Computed values

crystal & symmetry & case & method & remark & result & experiment \\
\hline
trigonal Pd₂Au₇Sn₃ & No. 156 & - & DFT-PBE & - & D(E) averaged from about 0.4 eV below to about 0.4 eV above E_F 0.311 states/eV per atom & - \\
Nb₄AlC₃ MAX phase & - & - & DFT (LDA) & - & D(E) averaged from about 0.4 eV below to about 0.4 eV above E_F 0.288 states/eV per atom & - \\
trigonal Ga₆N₃P₂As & No. 156 & - & DFT-r2SCAN & - & D(E) averaged from about 0.4 eV below to about 0.4 eV above E_F 0.055 states/eV per atom & - \\
spinel GeFe₂O₄ & - & - & DFT-r2SCAN & - & D(E) averaged from about 0.4 eV below to about 0.4 eV above E_F 0.345 states/eV per atom; spin polarisation of the electronic states near the Fermi level -97.17 %; largest single-site spin moment (m_max) 3.469 μB & ordered moment = 3 μB (for Fe, give or take 0.1, in a non-coplanar order with six propagation vectors, by neutron diffraction, on a single crystal) \\
antiperovskite MgCCo₃ & No. 221 & spins ferromagnetic & DFT-PBEsol & - & D(E) averaged from about 0.4 eV below to about 0.4 eV above E_F 0.906 states/eV per atom; spin polarisation of the electronic states near the Fermi level -27.78 %; largest single-site spin moment (m_max) 0.387 μB & - \\
monoclinic Pt₄Ni₄GeSi₇ & No. 6 & -3.6% biaxial strain in the (001) plane, other dimensions held & DFT-PBE & - & D(E) averaged from about 0.4 eV below to about 0.4 eV above E_F 0.301 states/eV per atom; strain energy per atom 49.21 meV/atom; avg. in-plane stress (+ = tension) -17.03 GPa & - \\
hexagonal Zr₁₂MnCoTe₄ & No. 189 & +2% biaxial strain in the (0001) plane & DFT (LDA) & - & D(E) averaged from about 0.4 eV below to about 0.4 eV above E_F 0.785 states/eV per atom; strain energy per atom 11.36 meV/atom; avg. in-plane stress (+ = tension) 4.534 GPa & - \\
trigonal Ti₃Ta₃Al₂C₄ & No. 156 & -1% biaxial strain in the (10-10) plane & DFT-PBE & - & D(E) averaged from about 0.4 eV below to about 0.4 eV above E_F 0.310 states/eV per atom; strain energy per atom 3.648 meV/atom; avg. in-plane stress (+ = tension) -4.186 GPa & - \\
orthorhombic Ti₂PtNiSi₂ & No. 31 & - & DFT-PBE & - & D(E) averaged from about 0.4 eV below to about 0.4 eV above E_F 0.471 states/eV per atom & - \\
orthorhombic Mo₃VSe₈ & No. 25 & +1.5% shear strain between [001] and [010] & PBE+D2 & - & D(E) averaged from about 0.4 eV below to about 0.4 eV above E_F 0.284 states/eV per atom & - \\
orthorhombic HfWTi₂O₈ & No. 44 & -0.8% uniaxial strain along [010] & DFT-PBEsol & doubtful: the average over energy may be far from the value at the Fermi level itself, and can even change the other way & D(E) averaged from about 0.4 eV below to about 0.4 eV above E_F 0.476 states/eV per atom; spin polarisation of the electronic states near the Fermi level 28.26 % & - \\
hP12-WB₂ & No. 194 & - & DFT-PBE & - & D(E) averaged from about 0.4 eV below to about 0.4 eV above E_F 0.263 states/eV per atom & - \\
rhombohedral Ga₇N₃As₃Bi & No. 160 & - & DFT-PBE & - & D(E) averaged from about 0.4 eV below to about 0.4 eV above E_F 0.195 states/eV per atom & - \\
monoclinic HfNb₅N₆ & No. 12 & -0.75% uniaxial strain along [100] & DFT-PBE & - & D(E) averaged from about 0.4 eV below to about 0.4 eV above E_F 0.371 states/eV per atom; strain energy per atom 0.703 meV/atom; uniaxial stress σ (positive in tension) -2.496 GPa & - \\
NbTi3O8 & C2/m & -3% biaxial strain in the (001) plane & DFT-PBEsol & doubtful & D(E) averaged from about 0.4 eV below to about 0.4 eV above E_F 0.326 states/eV per atom & - \\
monoclinic Fe₆Co₂PtNi₃ & No. 6 & +1.2% biaxial strain in the (001) plane & DFT-PBE & - & D(E) averaged from about 0.4 eV below to about 0.4 eV above E_F 0.946 states/eV per atom; spin polarisation of the electronic states near the Fermi level -48.18 %; largest single-site spin moment (m_max) 2.706 μB; strain energy per atom 1.664 meV/atom; avg. in-plane stress (+ = tension) 1.981 GPa & - \\
LiV2O4 & Fd-3m & started as Fd-3m & vdW-DF & - & D(E) averaged from about 0.4 eV below to about 0.4 eV above E_F 0.654 states/eV per atom; spin polarisation of the electronic states near the Fermi level 90.69 %; largest single-site spin moment (m_max) 1.412 μB; relative energy vs. the P21/m polymorph -58.47 meV/atom & - \\
orthorhombic HfNb₂VO₈ & No. 65 & -0.8% uniaxial strain along [001] & optB86b-vdW & doubtful: the average over energy may be far from the value at the Fermi level itself, and can even change the other way & D(E) averaged from about 0.4 eV below to about 0.4 eV above E_F 0.408 states/eV per atom & - \\
trigonal SnPt₃SSe₇ & No. 156 & +2.4% biaxial strain in the (0001) plane, other dimensions held & PBE+D3(BJ) & - & D(E) averaged from about 0.4 eV below to about 0.4 eV above E_F 0.220 states/eV per atom; strain energy per atom 15.59 meV/atom; avg. in-plane stress (+ = tension) 4.745 GPa & - \\
trigonal WMoTa₂S₈ & No. 156 & at 3 GPa & DFT-r2SCAN & - & D(E) averaged from about 0.4 eV below to about 0.4 eV above E_F 0.313 states/eV per atom & - \\
magnetite (Fe3O4) & Fd-3m & at 8 GPa & DFT-r2SCAN & - & D(E) averaged from about 0.4 eV below to about 0.4 eV above E_F 0.390 states/eV per atom; spin polarisation of the electronic states near the Fermi level -86.16 %; largest single-site spin moment (m_max) 3.730 μB & Fe3O4 (Fd-3m) at ambient pressure: ordered moment = 3.82 μB (single crystal, for Fe, 298 K, A (tetrahedral) site, 1.2% Ti, room temperature uncertain) \\
orthorhombic Sc₃Fe₂AlO₉ & No. 65 & - & DFT-PBEsol & - & D(E) averaged from about 0.4 eV below to about 0.4 eV above E_F 0.393 states/eV per atom; spin polarisation of the electronic states near the Fermi level -61.76 %; largest single-site spin moment (m_max) 1.072 μB & - \\
trigonal Ti₃Mo₃C₂N₄ & No. 156 & on the lattice of Hf3Mo3C2N4 & DFT (LDA) & - & D(E) averaged from about 0.4 eV below to about 0.4 eV above E_F 0.491 states/eV per atom & - \\
tetragonal Fe₂PtNi₉ & No. 123 & +4.5% biaxial strain in the (100) plane & revTPSS & - & D(E) averaged from about 0.4 eV below to about 0.4 eV above E_F 1.022 states/eV per atom; spin polarisation of the electronic states near the Fermi level -55.25 %; largest single-site spin moment (m_max) 2.918 μB & - \\
monoclinic B₆N₅P & No. 8 & +0.8% biaxial strain in the (001) plane & r2SCAN+rVV10 & doubtful & D(E) averaged from about 0.4 eV below to about 0.4 eV above E_F 0.089 states/eV per atom & - \\
Lu2Pt8GaSb & R3m & - & DFT-PBE & - & D(E) averaged from about 0.4 eV below to about 0.4 eV above E_F 0.439 states/eV per atom & - \\
Mo8N5 & P-4m2 & - & r2SCAN+rVV10 & - & D(E) averaged from about 0.4 eV below to about 0.4 eV above E_F 0.573 states/eV per atom & - \\
HfTi5Si6 & Pmmm & at 20 GPa & rSCAN & - & D(E) averaged from about 0.4 eV below to about 0.4 eV above E_F 0.468 states/eV per atom & - \\
Mo12Pt2AgAl & P2/m & -3% biaxial strain in the (010) plane, other dimensions held & SCAN & - & D(E) averaged from about 0.4 eV below to about 0.4 eV above E_F 0.699 states/eV per atom; strain energy per atom 57.71 meV/atom; avg. in-plane stress (+ = tension) -22.73 GPa & - \\
orthorhombic TaNbO₄ & No. 47 & +0.5% uniaxial strain along [010] & rev-vdW-DF2 & - & D(E) averaged from about 0.4 eV below to about 0.4 eV above E_F 0.410 states/eV per atom & - \\
Ni & Fm-3m & spins alternating (111) planes & DFT (LDA) & doubtful: the average over energy may be far from the value at the Fermi level itself, and can even change the other way & D(E) averaged from about 0.4 eV below to about 0.4 eV above E_F 2.101 states/eV per atom & - \\
hexagonal YCo₆Ge₆ & No. 191 & - & DFT (LDA) & - & D(E) averaged from about 0.4 eV below to about 0.4 eV above E_F 0.644 states/eV per atom & - \\